Simulation summary

crystal & symmetry & case & method & remark & result & measured \\
\hline
AgGaS$_{2}$ & I-42d, tetragonal & in the AgInS$_{2}$ lattice & AM05 & - & calculated band gap 0.81 eV & unstrained AgGaS2 (I-42d): band gap 2.62 eV (298 K) \\
HgS$_{3}$Zn$_{2}$ & C2, monoclinic & - & PBEsol & - & hole mass (harmonic mean over directions) 0.507 m_e; shear modulus (Hill average) 29.66 GPa; Young's modulus (Hill average) 77.00 GPa; Poisson's ratio (Hill average) 0.298; longitudinal speed of sound in a polycrystal 4.085 km/s & - \\
S$_{2}$Ti & P6$_{3}$mc, hexagonal & biaxially strained by +0.8% in the (0001) plane & HSE12 & - & calculated smallest direct gap 1.464 eV & - \\
CdCu$_{2}$GeS$_{2}$Se$_{2}$ & Fmm2, orthorhombic & - & PET-OMAD-S (machine-learned potential) & - & formation energy -0.38 eV per atom & - \\
Ba$_{4}$O$_{12}$PbZr$_{3}$ & Im-3m, cubic & - & PBEsol & - & shear modulus (Hill average) 88.56 GPa; Young's modulus (Hill average) 222.6 GPa; elastic constant C11 294.3 GPa; elastic constant C12 81.93 GPa; elastic constant C44 78.44 GPa & - \\
CaAu2AgZn2 & P-3m1 & - & mBEEF & doubtful: it includes the strain energy of another functional's geometry & formation energy -0.49 eV per atom & - \\
Ba$_{2}$O$_{6}$SSr & Fm-3m, cubic & - & PBEsol & - & lowest optical phonon at the zone centre (negative if imaginary) 113.2 cm⁻¹; mean electronic relative permittivity 4.197; long-wavelength refractive index (mean over directions) 2.049; birefringence (extraordinary less ordinary index) 0.000 & - \\
Li2AgSn & Fm-3m & - & SCAN & - & formation energy -0.33 eV per atom & - \\
STeTi & P-6m2, hexagonal & - & r²SCAN+D3(BJ) & - & formation energy -1.00 eV per atom & - \\
O$_{6}$PbTiZn$_{2}$ & R3, rhombohedral & - & PBE0+SOC & - & calculated band gap 4.16 eV & - \\
Sr4SnTe5 & I4/mmm & +1.5% uniaxial strain along [001], other dimensions held & PBEsol & - & energy relative to the unstrained cell 2.106 meV/atom; uniaxial stress, positive in tension 1.238 GPa & - \\
ordered In$_{0.75}$Ga$_{0.25}$P$_{0.25}$Sb$_{0.75}$ & Pm, monoclinic & +1.5% shear, axes [001] and [010] & SOGGA & - & energy relative to the unstrained cell 0.506 meV/atom; shear stress 0.365 GPa & - \\
half-Heusler CoSbTi & - & -2% strain applied along the [110] axis & PBEsol & without LO-TO splitting & highest zone-center phonon frequency 274 cm⁻¹ & unstrained CoSbTi (half-Heusler, F-43m): highest zone-centre phonon 264 cm⁻¹ (300 K, Raman spectroscopy) \\
Nb3TaMo4 & P4/mmm & - & HISS & - & calculated band gap 0.00 eV & - \\
HfMo$_{5}$Nb$_{2}$ & I4/mmm, tetragonal & - & LDA (VWN) & - & density of states within about 0.2 eV of the Fermi level 0.706 states/eV per atom & - \\
I$_{6}$In$_{2}$RbY & R3, rhombohedral & - & r2SCAN & doubtful & mean electron effective mass 1.81 electron masses & - \\
LiNbO3-type MgTiO3 & R3c & - & SevenNet-l3i5 (machine-learned potential) & - & volume 10.5 Å³ per atom & MgTiO3 (R-3): volume 10.26 Å³/atom (diffraction) \\
AlAs$_{4}$BGaIn & Pm, monoclinic & at 6 GPa & r2SCAN & - & lowest optical phonon at the zone centre (negative if imaginary) 52.33 cm⁻¹ & - \\
As$_{2}$H$_{2}$O$_{6}$Ti & P-3, trigonal & in the TiAs$_{2}$O$_{6}$F$_{2}$ lattice & SevenNet-0+D3(BJ) (machine-learned potential) & - & lowest optical phonon at the zone centre (negative if imaginary) 91.21 cm⁻¹ & - \\
AsS$_{4}$Sc$_{4}$ & I4/m, tetragonal & - & HISS+SOC & - & density of states within about 0.2 eV of the Fermi level 0.232 states/eV per atom & - \\
ordered Al$_{0.5}$InGa$_{0.5}$O$_{3}$ & P-6m2, hexagonal & - & PBEsol & doubtful: two programs disagree under PBEsol & mean lattice thermal conductivity at 300 K 20.21 W/(m K); lattice thermal conductivity across the c axis at 300 K 21.62 W/(m K); mean lattice thermal conductivity at 300 K with a single isotope of each element 20.28 W/(m K) & - \\
InGa4N2As3 & R3m & - & PBEsol & - & lowest optical phonon at the zone centre (negative if imaginary) 32.83 cm⁻¹ & - \\
GdKTe$_{2}$ & R-3m, rhombohedral & +1.6% [0001] uniaxial strain, lateral dimensions fixed & r2SCAN & - & net magnetic moment 1.75 μB per atom & - \\
Ga$_{2}$NP & Pmn2$_{1}$, orthorhombic & - & r2SCAN & - & calculated band gap 0.00 eV & - \\
MnCuGa & P63/mmc & +2.4% biaxial strain in the (11-20) plane, other dimensions held & SevenNet-l3i5 (machine-learned potential) & - & lowest optical phonon at the zone centre (negative if imaginary) 48.95 cm⁻¹ & - \\
KGaSnSeS3 & P1 & - & LDA & - & formation energy -0.77 eV per atom & - \\
AuPt$_{5}$ & P4/mmm, tetragonal & at 15 GPa & r2SCAN & without LO-TO splitting & highest zone-center phonon frequency 210 cm⁻¹ & - \\
stannite Cu$_{2}$S$_{4}$SiZn & - & - & HSE06 & doubtful: the cell isn't fully relaxed & calculated smallest direct gap 2.582 eV; hole mass (harmonic mean over directions) 0.587 m_e & Cu2S4SiZn (wurtz-stannite, Pmn21): smallest direct gap 3.32 eV (300 K) \\
gamma AlTi & - & -2% strain applied along the [001] axis & optB88-vdW & - & lowest optical phonon at the zone centre (negative if imaginary) 258.1 cm⁻¹ & - \\
ordered In$_{0.4}$Ga$_{0.2}$Al$_{0.4}$Sb & Imm2, orthorhombic & - & SCAN+rVV10 & - & volume 31.0 Å³ per atom & - \\
AlIn$_{3}$NP$_{3}$ & Pmm2, orthorhombic & - & r2SCAN & without LO-TO splitting & highest zone-center phonon frequency 488 cm⁻¹ & - \\
Ba$_{3}$La & P4/mmm, tetragonal & - & WC & doubtful & density of states within about 0.2 eV of the Fermi level 1.071 states/eV per atom & - \\